DFT results

La-doped layered hexagonal GaN (16.7% of cation sites, layers held flat), fully relaxed Ga40La8N48 supercell, one special quasi-random structure / GGA-PBEsol (remark: not checked against measurements) / a lattice parameter: 3.449 Å / unit-cell parameter c: 4.971 Å
L12 Tl3Y / RPBE / unit-cell parameter a: 4.852 Å; vs measured: a = 4.678 Å (experimental value quoted from Havinga et al. 1970)
InCd3 (space group Pm-3m, No. 221) / r²SCAN (remark: the lattice has imaginary phonons at 295 K in one or more functionals) / unit-cell parameter a: 4.499 Å
zinc blende Al0.67Sc0.33N doped with Ge on 6.25% of cation sites, charge-compensated by cation vacancies on 2.08% of cation sites, fully relaxed Al28Sc16Ge3N48 supercell, one special quasi-random structure / r2SCAN+rVV10 (remark: not checked against measurements) / a lattice parameter: 4.542 Å
Al4NiY (space group Cmcm, No. 63), cell edges ordered a < c < b / r²SCAN / unit-cell parameter a: 4.041 Å / b: 15.369 Å / c-axis length: 6.590 Å
delta-Ni2Al3 (space group P-3m1) / r²SCAN / unit-cell parameter a: 4.0061 Å / c-axis length: 4.8662 Å; vs measured: a = 4.04, c = 4.9 Å (D5_13 type)
SrGaSn (space group P63/mmc) / r²SCAN / unit-cell parameter a: 4.555 Å / c-axis length: 18.992 Å; vs measured: a = 4.552, c = 18.664 Å (diffraction)
cubic zinc-blende AlN with 33.3% of the cations substituted by Ca and 16.7% by Ta, fully relaxed Al24Ca16Ta8N48 supercell, one special quasi-random structure / r²SCAN (remark: not checked against measurements) / a lattice parameter: 4.732 Å
Li-doped wurtzite Zn0.67Mg0.33O with 4.17% cation substitution and compensating O vacancies on 2.08% of O sites, fully relaxed Zn30Mg16Li2O47 supercell, one special quasi-random structure / r2SCAN+rVV10 (remark: not checked against measurements) / a lattice parameter: 3.246 Å / unit-cell parameter c: 5.147 Å
polar o-Hf0.5Zr0.5O2 with 3.12% of the cations replaced by Ca and 1.56% of the O sites left vacant as compensation, (001) film, +3% epitaxial strain, one Zr16Hf15CaO63 SQS supercell / GGA-PBEsol (remark: not checked against measurements) / a lattice parameter: 5.402 Å / lattice parameter b: 5.190 Å / unit-cell parameter c: 4.991 Å
rock salt ZnO with uncompensated vacancies on 4.17% of the O sites, Zn48O46 supercell, cell shape and volume relaxed to zero stress / r2SCAN+rVV10 (remark: not checked against measurements) / a lattice parameter: 4.249 Å
Ca and Sn co-doped wurtzite GaN (8.33% and 8.33% of cation sites, respectively), fully relaxed Ga40Ca4Sn4N48 supercell, one special quasi-random structure / HSE (remark: not checked against measurements) / a lattice parameter: 3.259 Å / unit-cell parameter c: 5.262 Å
wurtzite Al0.67Sc0.33N with 25% Ga on the cation sublattice, fully relaxed Al20Sc16Ga12N48 supercell, one special quasi-random structure / GGA-PBEsol / a lattice parameter: 3.276 Å / unit-cell parameter c: 5.072 Å
cubic zinc-blende AlN with 25% of the cations substituted by Mg and 25% by Zr, fully relaxed Al24Mg12Zr12N48 supercell, one special quasi-random structure / DFT-LDA (remark: not checked against measurements) / a lattice parameter: 4.568 Å
wurtzite-structure AlN with an overall cation-site B fraction of 8.33% and the dopants filling adjacent cation layers along c in turn, Al44B4N48 supercell, cell shape and volume relaxed to zero stress / r2SCAN+rVV10 (remark: not checked against measurements) / a lattice parameter: 3.071 Å / unit-cell parameter c: 4.903 Å
rock salt Al0.75Sc0.25N with B on 12.5% of the cation sites, stress-free, one quasi-random Al30Sc12B6N48 cell / GGA-PBEsol (remark: not checked against measurements) / a lattice parameter: 4.188 Å
ZB AlN containing 25% erbium (cation basis), fully relaxed Al36Er12N48 supercell, one special quasi-random structure / r2SCAN+rVV10 (remark: not checked against measurements) / a lattice parameter: 4.568 Å
cubic zinc-blende AlN with 12.5% of the cations substituted by Mg and 12.5% by Sn, fully relaxed Al36Mg6Sn6N48 supercell, one special quasi-random structure / r2SCAN+rVV10 (remark: not checked against measurements) / a lattice parameter: 4.472 Å
w-Al0.75Sc0.25N with 6.25% O on the anion sublattice and 2.08% compensating vacancies on the cation sublattice, (0001) film, -3% epitaxial strain, one Al35Sc12N45O3 SQS supercell / r²SCAN (remark: not checked against measurements) / a lattice parameter: 3.128 Å / unit-cell parameter c: 5.143 Å
Tl2Pd3Se2 (space group R-3m, No. 166) / r²SCAN / a (hexagonal axes): 5.853 Å / lattice parameter c (hexagonal setting): 15.071 Å
La-doped layered hexagonal GaN (16.7% of cation sites, layers held flat), epitaxially strained to the (0001) plane of the wurtzite phase at 0% biaxial strain, single Ga40La8N48 SQS / r²SCAN (remark: not checked against measurements) / a lattice parameter: 3.322 Å / unit-cell parameter c: 5.582 Å
planar-constrained hexagonal h-Al0.75Sc0.25N doped with Ge on 18.8% of cation sites and charge-balanced by 6.25% cation vacancies, fully relaxed Al24Sc12Ge9N48 supercell, one special quasi-random structure / GGA-PBEsol (remark: not checked against measurements) / a lattice parameter: 3.410 Å / unit-cell parameter c: 4.309 Å
Hf0.5Zr0.5O2:Ti (Pca2₁, Ti on 6.25% of cation sites), fully relaxed Hf15Zr15Ti2O64 supercell, one special quasi-random structure / GGA-PBEsol (remark: not checked against measurements) / a lattice parameter: 5.234 Å / lattice parameter b: 5.014 Å / unit-cell parameter c: 5.042 Å
anatase-phase TiO2 with 1 Sc substituted for Ti and 1 Li inserted interstitially in a cell of 8 formula units, most stable arrangement identified, P1 cell fully relaxed at 0 GPa, ideal anatase axis convention with a ≤ b / GGA-PBEsol (remark: not checked against measurements; functionals give different space groups) / unit cell parameter a: 3.817 Å / b: 3.849 Å / c-axis length: 9.506 Å / formula-unit volume: 34.91 Å³ / maximum angular distortion of the unit cell from 90°: 0.1 °